Simulation summary

HSE06@PBE gives a (0001) thin film of alumina (slab thickness of about 13 Å) a calculated band gap Eg of 6.6 eV.

rev-vdW-DF2 gives a two-dimensional crystal of titanium ditelluride [R3m, #160] (thickness 1 layer) a calculated band gap Eg of 0.2 eV. Experimentally, bulk TiTe2 (P-3m1) has a band gap of 0 eV (metallic, no gap).

HSE06 predicts that the Ge5STe4(010) surface [Cm, #8] (6.1 Å thick film) has a calculated band gap Eg of 0.7 eV.

HSE06@PBE predicts that a sheet of Bi3SbTe4Se2 has a calculated band gap Eg of 1.4 eV.